Within DFT-HSE06, orthorhombic BaGeO3 is found to have a volume of 17.2 Å³/atom.
Within DFT (LDA), Pb2ZnSnTe4 (space group R-3m) is found to have a bulk modulus B of 52 GPa.
PtCoNi2Si2 (space group P4mm) was studied in PET-OMat-S (machine-learned potential) (remark: without LO-TO splitting), where its highest phonon wavenumber at q = 0 (without LO–TO splitting) equals 480 cm-1.
Ba4TeSI2 (space group P2/m) was studied in DFT-r2SCAN, where its DOS within ~0.2 eV of E_F equals 0.472 states/eV per atom.
Within PET-OMat-S (machine-learned potential), MgCu2In (space group P4/mmm) is found to have a softest optical mode frequency at q = 0 (negative if unstable) of 47.39 cm-1.
BaPdZn2Si (space group I4mm) (shear strain of +4.5% between the [110] and [001] directions) was studied in SevenNet-l3i5 (machine-learned potential), where its softest optical mode frequency at q = 0 (negative if unstable) equals 62.67 cm-1.
Within DFT-r2SCAN, Rb3AuI2 (space group Immm) (remark: doubtful) is found to have an average electron effective mass of 1.13 mₑ.
RuPdAs (space group F-43m) was studied in r2SCAN+rVV10, where its DOS within ~0.2 eV of E_F equals 0.439 states/eV per atom and its Fermi velocity averaged over the Fermi surface equals 6.542 10⁵ m/s.
Within WC, RbYS2 (space group P63/mmc) is found to have a softest optical mode frequency at q = 0 (negative if unstable) of 47.47 cm-1.
Within DFT-PBEsol, BaZn2Al3 (space group P6/mmm) is found to have a bulk modulus B of 60 GPa.
Within DFT-r2SCAN, In2Ga2AsSb3 (space group Pmm2) (-1% biaxial strain in the (100) plane) is found to have a maximum first-shell bond length around gallium of 2.662 Å and a (100) out-of-plane strain of 0.697 %.
Within DFT-PBEsol, MgTiPdIn (space group P4mm) is found to have a softest optical mode frequency at q = 0 (negative if unstable) of 88.16 cm-1.
In the lab, unstrained SrCu2O2 (I41/amd) shows a band gap of 3.3 eV (298 K). Within DFT-HSE06, SrCu2O2 (space group I4_1/amd) (+1% (001) biaxial strain) is found to have a theoretical bandgap energy of 3.28 eV.
Experimentally, unstrained FeCo2Ge (Fm-3m) has a saturation moment per atom of 1.525 μB (polycrystal, magnetometry). Within AM05+SOC, Heusler FeCo2Ge (space group Fm-3m) (uniaxial [111] strain of +1.6%, laterally clamped) is found to have a magnetic moment per atom of 1.38 μ_B/atom.
Ni2Ir (space group P-6m2) was studied in DFT-PBEsol, where its stiffness matrix element C13 equals 180.2 GPa, its stiffness matrix element C33 equals 388.2 GPa, its stiffness matrix element C44 equals 79.62 GPa, its largest local spin magnetic moment μ_spin equals 0.648 μB, its Poisson's ratio (Voigt–Reuss–Hill average) equals 0.334 and its isotropic aggregate V_P equals 5.287 km s⁻¹.
Within SCAN+rVV10, InGaAlN3 (space group P3m1) (ε_biax = -3% in the (11-20) plane, all other strains zero) is found to have a strain energy per atom of 34.17 meV per atom and an average in-plane stress (σ_xx + σ_yy)/2 (tensile > 0) of -15.08 GPa.